{"formula": "Pd5Pt2Au5", "sg": "C2/m, No. 12", "xc": "DFT-r2SCAN", "volume [Å³ per atom]": 16.0}
{"formula": "KNiNpSe3", "sg": "P21/m, No. 11", "xc": "r²SCAN+rVV10", "calculated band-gap energy (incl. SOC) [eV]": 0.00}
{"formula": "Sc4NiIr2Zn", "sg": "R-3m", "xc": "DFT-r2SCAN", "maximum ρλ over the transport axes [×10⁻¹⁶ Ω m²]": 13.3}
{"formula": "Ca2CrWO6", "sg": "P-1, No. 2", "lab value": "Ca2CrWO6 (P21/c): ordered moment -0.22 μB (powder, for W, XMCD sum rules)", "xc": "DFT-HSE06", "maximum absolute local magnetic moment on Cr (atomic-sphere integration) [μB]": 2.37, "maximum absolute local magnetic moment on W (atomic-sphere integration) [μB]": 0.40}
{"formula": "Na3Hg2PdO6", "sg": "C2/m", "xc": "DFT-r2SCAN", "volume [Å³ per atom]": 12.7}
{"formula": "Ca2SnGeTe4", "sg": "P2/m", "xc": "r²SCAN+rVV10", "nearest-neighbour Ge–Te distance [Å]": 3.07, "nearest-neighbour Ca–Te distance [Å]": 3.13, "nearest-neighbour Sn–Te distance [Å]": 3.15}
{"formula": "BaYAuSe3", "sg": "Cmcm, No. 63", "xc": "r²SCAN+rVV10", "shear modulus μ [GPa]": 26.1, "Young's modulus [GPa]": 67.4, "negative ratio of transverse to axial strain": 0.29, "density ρ [g/cm³]": 6.92, "bulk modulus [GPa]": 53.3, "AU": 0.70}
{"formula": "La2PdPtAl2", "sg": "Pmc21, No. 26", "xc": "DFT-r2SCAN", "density of electronic states at εF [per eV per atom]": 0.38}
{"formula": "Mg4AuZn3", "sg": "R-3m, No. 166", "xc": "DFT-r2SCAN", "total DOS at the Fermi energy calculated with SOC [per eV per atom]": 0.29}
{"formula": "La2AgPdO6", "sg": "P-1", "xc": "DFT-r2SCAN", "rate of change of the band gap with pressure [meV/GPa]": -7.1, "calculated hydrostatic deformation potential of the gap (dE_g/dlnV) [eV]": 1.04, "calculated aV (lowest direct gap) [eV]": 0.10, "slope of ln(magnetic moment) vs. ln(volume)": 0.26, "bulk modulus [GPa]": 147}
{"formula": "C6H3N3O9", "sg": "P21", "xc": "r²SCAN+rVV10", "average atomic basin volume of carbon from Bader analysis [Å3]": 7.7, "average atomic basin volume of hydrogen from Bader analysis [Å3]": 1.4, "average atomic basin volume of oxygen from Bader analysis [Å3]": 15.3, "average atomic basin volume of nitrogen from Bader analysis [Å3]": 7.0}
{"formula": "BaRhZn2Ge", "sg": "P4/mmm, No. 123", "xc": "DFT-r2SCAN", "L*": 72, "color coordinate a*": 0.00, "CIE 1976 b* coordinate": -4, "metric chroma C*ab": 5}
{"formula": "Mg8Pt6Sb", "sg": "R-3, No. 148", "xc": "DFT-r2SCAN", "maximum ρλ over the transport axes [×10⁻¹⁶ Ω m²]": 23.8}
{"formula": "Rh6Zn5Al", "sg": "Cmmm, No. 65", "xc": "DFT-r2SCAN", "main component Vzz of the EFG tensor at Al [×10²¹ V/m²]": 0.11, "Al quadrupolar asymmetry parameter ηQ": 0.31, "magnitude of CQ(Al) [MHz]": 0.395, "highest-frequency Al NQR line [MHz]": 0.116}
{"formula": "KAc2RuO5", "sg": "P4/mbm", "xc": "DFT-r2SCAN", "Ru spin moment magnitude (with SOC) [μB]": 1.62}
{"formula": "Hf2Zr3Al", "sg": "Pmc21, No. 26", "xc": "DFT-r2SCAN", "Hf 5d orbital occupancy per atom": 3.0, "centroid of the occupied Hf 5d PDOS (EF = 0) [eV]": -1.67, "Zr 4d orbital occupancy per atom": 3.1, "centroid of the occupied Zr 4d PDOS (EF = 0) [eV]": -1.61, "Al 3p orbital occupancy per atom": 2.3, "centroid of the occupied Al 3p PDOS (EF = 0) [eV]": -2.40}
{"formula": "LaYAu2Ga2", "sg": "P-3m1, No. 164", "xc": "DFT-r2SCAN", "volume [Å³ per atom]": 22.3}
{"formula": "CrNi6Zn", "sg": "P4/mmm, No. 123", "xc": "DFT-r2SCAN", "remark": "metallic, and in good metals electrons carry most of the heat", "ratio of bulk to shear moduli (K/G)": 2.07, "longitudinal wave speed cL [km/s]": 6.00, "speed of sound (transverse waves) [km/s]": 3.25, "mean sound speed [km/s]": 3.63, "characteristic Debye temperature Θ [K]": 487, "minimum lattice thermal conductivity κ_min [W m-1 K-1]": 1.4}
{"formula": "Zn2InAs2", "sg": "P-3m1, No. 164", "xc": "DFT-r2SCAN", "centroid of the occupied As 4s PDOS (EF = 0) [eV]": -11.05, "As 4p orbital occupancy per atom": 4.3, "centroid of the occupied As 4p PDOS (EF = 0) [eV]": -3.19}
{"formula": "Cs2LaAcO4", "sg": "P2/m, No. 10", "xc": "DFT-r2SCAN", "calculated VBM–CBM gap [eV]": 2.76}
{"formula": "TiNb3", "sg": "P4/mmm, No. 123", "xc": "DFT-r2SCAN", "Ti 3d orbital occupancy per atom": 2.8, "centroid of the occupied Ti 3d PDOS (EF = 0) [eV]": -1.25, "Nb 4d orbital occupancy per atom": 4.3, "centroid of the occupied Nb 4d PDOS (EF = 0) [eV]": -1.64}
{"formula": "Hf4Ni2S", "sg": "C2/m, No. 12", "xc": "DFT-r2SCAN", "E_f [eV atom⁻¹]": -0.72}
{"formula": "MgMo2O2(PO4)2", "sg": "P1, No. 1", "xc": "r²SCAN+U", "E_f [eV atom⁻¹]": -2.42}
{"formula": "Rb3KMn2Cl8", "sg": "P-3m1, No. 164", "xc": "r²SCAN+U+rVV10", "volume [Å³ per atom]": 32.1}
{"formula": "CsLa(SeO4)2", "sg": "P-3, No. 147", "xc": "r²SCAN+SOC", "r2SCAN band gap with spin-orbit coupling [eV]": 4.97}
{"formula": "PdIrSe6", "sg": "P-1, No. 2", "xc": "r²SCAN+rVV10", "E_above_hull [meV/atom]": 40, "E_coh [eV atom⁻¹]": 3.78, "density ρ [g/cm³]": 6.94, "formation energy with SOC [eV atom⁻¹]": -0.246}
{"formula": "NaAg4F7", "sg": "P1, No. 1", "xc": "DFT-r2SCAN", "mh* (8° from b) [mₑ]": 5.7, "mh at 8° to the (100) plane normal [mₑ]": 21, "m* of holes at 4° from the normal to (001) [mₑ]": 34}
{"formula": "RbLaPo2", "sg": "R-3m, No. 166", "xc": "r²SCAN+rVV10", "average electron effective mass [mₑ]": 0.58}
{"formula": "LiRh2Be2", "sg": "P4/mbm, No. 127", "xc": "DFT-r2SCAN", "C_abs/V of a small sphere in water (400–700 nm) [μm²/μm³]": 15, "C_abs/V of a small sphere in water (700–1350 nm) [μm²/μm³]": 7.0}
{"formula": "Ti12GaSn3", "sg": "Pmmm, No. 47", "case": "119Sn Mössbauer spectrum", "xc": "DFT-r2SCAN", "⟨δ⟩ relative to CaSnO3 or SnO2 [mm/s]": 1.50}
{"formula": "YMn2PaO8", "sg": "C2, No. 5", "xc": "r²SCAN+U", "effective DOS Nv (T = 300 K) [cm⁻³]": 1.2e+20, "VB1–VB2 splitting in the spin channel of the VBM [eV]": 0.12, "E_VBM − E_VBM(opposite spin) [eV]": 0.25}
{"formula": "TiCo2Pd", "sg": "P4/mmm", "xc": "DFT-r2SCAN", "R at λ = 450 nm [%]": 67, "R at λ = 550 nm [%]": 65, "R at λ = 633 nm [%]": 61, "R at λ = 650 nm [%]": 61}